crystal & symmetry & system & experiment & theory & remark & result \\
\hline
niobium phosphide (NbP) & #225 & - & - & rSCAN & doubtful: it includes the strain energy of another functional's geometry & E_form -0.72 eV atom⁻¹ \\
Zn₂CaP₂ & #164 & (0001) biaxial strain, ε = -1% & - & GGA-PBEsol & - & perpendicular strain ε⊥ along the (0001) normal 0.564 % \\
Ti₃SrBa₂O₉ & #164 & - & - & r²SCAN & - & cell volume per atom 12.5 Å^3/atom \\
Ge₉Si & #119 & (001) biaxial strain, ε = -2.4% & - & PET-OMat-S (machine-learned potential) & - & cell volume per atom 22.8 Å^3/atom \\
iridium (Ir) & - & - & C44 256 GPa (single crystal, 300 K), Poisson's ratio 0.262 (A1 (fcc)), longitudinal speed of sound 5285 m/s (polycrystal, 293 K), transverse speed of sound 3.14 km/s (cubic, 0 K), Debye temperature 420 K (cubic) & GGA-PBE & - & c44 257.5 GPa; Hill-averaged Poisson ratio 0.240; longitudinal wave velocity of the polycrystalline aggregate 5.418 km/s; polycrystalline transverse sound velocity 3.170 km/s; ΘD (elastic) 429.0 K \\
titanium disulfide (TiS₂) & #186 & - & - & optB86b-vdW & - & DOS near EF (about ±0.2 eV) 0.134 states/eV per atom \\
SnCdPSb & #160 & - & - & PET-OMat-S (machine-learned potential) & - & Voigt–Reuss–Hill shear modulus 16.81 GPa; modulus of elasticity (Hill average) 43.79 GPa; c11 76.29 GPa; c12 29.06 GPa; c13 16.23 GPa; c33 61.34 GPa \\
TaRuBa₂O₆ & #225 & - & - & MACE-MPA-0 (machine-learned potential) & - & Voigt–Reuss–Hill shear modulus 69.13 GPa; modulus of elasticity (Hill average) 181.6 GPa; Hill-averaged Poisson ratio 0.314; longitudinal wave velocity of the polycrystalline aggregate 5.700 km/s; polycrystalline transverse sound velocity 2.970 km/s; ΘD (elastic) 412.2 K \\
rutile-type silica & - & - & optical gap 8.75 eV (single crystal, 290 K, optical absorption threshold) & GGA-PBEsol & - & calculated smallest direct gap 5.033 eV \\
wurtzite CdSe & P63mc & +1.5% biaxial strain in the (0001) plane & - & vdW-DF-C09 & - & min. optical phonon freq. at Γ (imag. as negative) 17.70 cm-1 \\
CSi₃ & #115 & [100]–[001] shear strain: +6.75% & - & GGA-PBEsol & - & DOS at EF 0.146 states/eV per atom \\
niobium arsenide (NbAs) & #225 & - & NbAs (I41md): volume 17.39 Å³/atom (diffraction) & r2SCAN+rVV10 & - & cell volume per atom 18.2 Å^3/atom \\
LaMnO3 & R-3c & - & - & HSE & - & total magnetic moment per atom 0.80 μB per atom \\
ZnBeS₂ & #156 & - & - & HSE & - & calculated energy band gap 4.19 eV \\
Ge₂CO₆ & #5 & - & - & r²SCAN & - & min. optical phonon freq. at Γ (imag. as negative) 135.7 cm-1 \\
CaBAs & C2/m & -3.6% biaxial strain in the (001) plane & - & r²SCAN & - & longest As–X distance (X = first-shell neighbor) 2.723 angstrom; perpendicular strain ε⊥ along the (001) normal 4.620 % \\
InGaAlP3 & P3m1 & +1.2% shear strain between [1-100] and [0001] & - & GW (G0W0 from LDA) & - & calculated energy band gap 1.62 eV \\
Sc2GaAl2Sb5 & Cm & - & - & GGA-PBEsol & - & cell volume per atom 31.2 Å^3/atom \\
SnRuSr₂O₆ & #124 & - & - & GGA-PBE & - & cell volume per atom 13.3 Å^3/atom \\
MoW₂ & #67 & - & - & EAM (force field) & - & cell volume per atom 15.8 Å^3/atom \\
Al₂In₃BN₆ & #156 & - & - & r²SCAN & - & reciprocal of the direction-averaged inverse hole effective mass 0.463 m0 \\
Sn₃CuO₄ & #99 & under 3 GPa & - & rev-vdW-DF2 & - & DOS near EF (about ±0.2 eV) 0.214 states/eV per atom \\
AgCoTbB₂ & #119 & - & - & PET-OMat-S (machine-learned potential) & without LO-TO splitting & maximum zone-center phonon frequency (no LO-TO splitting) 641 cm-1 \\
defect chalcopyrite mercury gallium selenide & - & - & - & GGA-PBE & doubtful & static dielectric constant κ 14.1 \\